First-principles data

At the PBE+D3(BJ) level, BaMg2Bi2 [P-3m1, #164] (+1.5% biaxial strain parallel to (0001)) shows a volume of 34.0 A^3/atom. Experimentally, unstrained BaMg2Bi2 (P-3m1) has a volume of 33.63 Å³/atom (diffraction).

At the PET-OMat-S (machine-learned potential) level, Ba4Y2ScInSe10 [Cm] shows a volume of 30.9 A^3/atom.

According to DFT (PBE), ordered Ti0.5Hf0.5Si2 [F222, #22] has a volume of 15.3 A^3/atom.

According to DFT (r2SCAN), YHf2Zr [Pmm2, #25] has a volume of 24.6 A^3/atom.

According to DFT (r2SCAN), AgPrH2 [P-3m1, #164] (at p = 1.5 GPa) has a volume of 19.0 A^3/atom.

At the DFT-LDA level, Si5C3Ge2 [Imm2, #44] (at p = 6 GPa) shows a volume of 13.6 A^3/atom.

At the PET-OMat-S (machine-learned potential) level, 3C-SiC [F-43m, #216] shows a volume of 10.5 A^3/atom. When it is measured, the volume is 10.35 Å³/atom (diffraction).

At the DFT (PBEsol) level, SiSe2 [P6_222, #180] shows a volume of 31.3 A^3/atom. In the lab, SiSe2 (Ibam) shows a volume of 28.25 Å³/atom (diffraction).

At the revPBE level, Li2TaPO6 [R3] shows a volume of 9.4 A^3/atom.

At the DFT (PBEsol) level, ordered Cd0.5Hg0.5Se [P-4m2, #115] (+1% biaxial strain parallel to (001)) shows a volume of 28.8 A^3/atom.

At the rev-vdW-DF2 level, Pb3SSe2 [Immm] shows a volume of 29.5 A^3/atom.

At the Stillinger-Weber (force field) level, ordered Cd0.5Zn0.5S [R3m, #160] (-0.8% [0001] uniaxial strain) shows a volume of 22.1 A^3/atom.

According to DFT (PBEsol), ordered Hf0.5Zr0.5 [P-6m2, #187] (at p = 4.5 GPa) has a volume of 21.2 A^3/atom.

According to MACE-MPA-0 (machine-learned potential), Ag5CuSn2 [Pmm2, #25] has a volume of 18.6 A^3/atom.

According to DFT (PBE), SrMgO2 [R-3m, #166] (at p = 4 GPa) has a volume of 12.9 A^3/atom.

According to DFT-LDA, Sr2NbWO6 [P4/m, #83] (at p = 12 GPa) has a volume of 11.6 A^3/atom.

At the DFT (PBEsol) level, ZrFe4Al8 [I4/mmm] (spins ferromagnetic) shows a volume of 13.7 A^3/atom.

According to DFT (PBEsol), HCrO2 [Pm, #6] (+2.4% [001] uniaxial strain) has a volume of 8.4 A^3/atom. As measured, unstrained HCrO2 (Pmn21) has a volume of 7.70 Å³/atom (diffraction).

At the MACE-MPA-0 (machine-learned potential) level, K2TlCrF6 [Fm-3m, #225] shows a volume of 19.1 A^3/atom.

At the SevenNet-l3i5 (machine-learned potential) level, ordered Sn0.1Si0.9 [I-4m2, #119] shows a volume of 21.8 A^3/atom.

According to DFT (PBEsol), NaLiCu2Se2 [P4mm, #99] (+3% [001] uniaxial strain) has a volume of 17.6 A^3/atom.

According to PET-OMat-S (machine-learned potential), AgIn2Au [Cmmm, #65] has a volume of 22.0 A^3/atom.

At the MACE-MPA-0 (machine-learned potential) level, Cr2AlC MAX phase [P6_3/mmc, #194] shows a volume of 11.1 A^3/atom.

At the PET-OMAD-S (machine-learned potential) level, HfN [P6_3/mmc, #194] (-1.2% [0001] uniaxial strain) shows a volume of 11.3 A^3/atom. When unstrained HfN (Fm-3m) is measured, the volume is 11.53 Å³/atom (diffraction).